Simulation summary

compound  space group  system  functional  remark  result  experiment
LiGaMn₂O₆  R3  N substitutional on O (site 1 of 2), 8.33% N  DFT-r2SCAN  doubtful  unit-cell parameter a 4.911 angstrom; lattice parameter c 13.14 angstrom; average nearest-neighbor distance at the 4-coordinate dopant site 2.031 angstrom; relative change in mean atomic volume 0.655 %  -
Ag2SiSe3  P21/c  (010) surface, 3.4 Å film  DFT-r2SCAN  -  E_vac − E_CBM 3.47 eV  -
ZnCd₃As₄O₁₄  P1  -  MACE-MPA-0 (machine-learned potential)  doubtful: the cell and its end members may not have kept one structure  mixing enthalpy with respect to P1̄ Zn₂As₂O₇ and P1̄ Cd₂As₂O₇ 1.493 meV per atom  -
LaNiAl₄Ge₂  R3̄m  -  PET-OMat-S (machine-learned potential)  -  lowest Γ-point phonon frequency excluding acoustic modes (imaginary reported as negative) 75.72 cm^-1  -
Cd4ZnTe5  Cm  S substituting for Te (site 3 of 5), 1 in 15  DFT-HSE06  -  calculated max. energy gap near E_F 1.585 eV; calculated energy of the lowest unoccupied state relative to the highest occupied state 1.585 eV  undoped Cd4ZnTe5 (alloy, F-43m): band gap = 1.57 eV (300 K, optical transmission cut-on)
Cr2CuAgSbS6  C2  -  DFT-PBEsol  -  m_h* (harmonic average over directions) 0.715 m_0; shear modulus (VRH average) 14.91 GPa; Young's modulus E in the Hill approximation 41.23 GPa; highest zone-center phonon frequency of the computed cell 415.9 cm^-1; largest on-site spin moment 2.510 μ_B; mixing enthalpy with respect to C2/m Cr₂Ag₂SbS₆ and C2/m Cr₂Cu₂SbS₆ 7.448 meV per atom  -
MnFeGe  P31m  Pb substituting for Ge (next to 6 Fe and 3 Mn), 1 in 9  DFT (LDA)  -  density of states within about 0.4 eV of the Fermi energy 0.891 states/eV per atom; spin polarization near the Fermi level -17.23 %; largest on-site spin moment 2.898 μ_B  -
HfTiC₂  Pmmn  -  DFT-PBEsol  -  formation energy from the elements -0.90 eV per atom  -
LaThPt₄Si₄  C2/m  Ga substitutional on Si (site 2 of 2), 1 in 12  DFT-r2SCAN  -  substitutional energy 0.11 eV  -
W₂As₃  C2/m  Ni substitutional on W (6-fold site), 1 in 12  vdW-DF3-opt2  -  density of states within about 0.4 eV of the Fermi energy 0.404 states/eV per atom  -
NiSb₇Te₆  Cm  far pair  DFT-HSE06  -  calculated energy of the lowest unoccupied state relative to the highest occupied state 0.000 eV  -
Ca₆Mg₂N  Fm3̄m  -  DFT-r2SCAN  -  unit-cell parameter a 10.33 angstrom; ρ 1.829 g/cm³; average nearest-neighbor distance ⟨d_NN⟩ 2.703 angstrom; shortest interatomic distance d_min 2.432 angstrom  -
TiCoNiCu  P4mm  -  DFT (LDA)  -  density of states within about 0.2 eV of the Fermi energy 0.548 states/eV per atom; average electron speed at the Fermi level 1.888 10⁵ m/s; largest on-site spin moment 0.000 μ_B  -
Ca₂AgZn₃Sn₄  C222  Ga substitutional on Sn (site 2 of 3), 1 in 12  DFT-PBEsol  -  substitutional energy -0.16 eV  -
InSbSe  Cm  two-dimensional structure, 1 layer  r2SCAN+D3(BJ)  doubtful  E_vac − E_CBM 3.69 eV  -
LiAg3ZrSe4  P-43m  -  DFT-HSE06  -  cell volume per atom 26.8 Å^3/atom  -
In₂B₂As₃Sb  Cm  -  DFT-PBEsol  -  density of states within about 0.4 eV of the Fermi energy 0.226 states/eV per atom  -
Hf₄C₂AsTe  P6̄m2  Zr substitutional on Hf (site 1 of 2), 1 in 16  PET-OMat-S (machine-learned potential)  -  substitutional energy -0.14 eV  -
α-Sr2CrO4  I4/mmm  -  DFT-PBEsol  -  magnetization M 0.28 μB/atom  -
In₂MnMoO₆  R3  -  DFT-r2SCAN  -  formation energy from the elements -1.87 eV per atom  -
Pd₄SiP  Fddd  -  DFT-r2SCAN  -  unit-cell parameter a 7.972 angstrom; b 8.007 angstrom; lattice parameter c 11.56 angstrom  -
Zr2Zn3Al3  Pmmm  neutral Zn-on-Zr antisite, 32-atom cell, from the pure elements  r2SCAN+SOC  -  E_f 3.28 eV  -
Ge₃SnPb₄  Cm  -  DFT-PBEsol  -  cell volume per atom 32.8 Å^3/atom  -
NbCo  Pnma  (010) surface plane, 5.9 Å film  r2SCAN+rVV10  -  calculated band gap 0.00 eV  -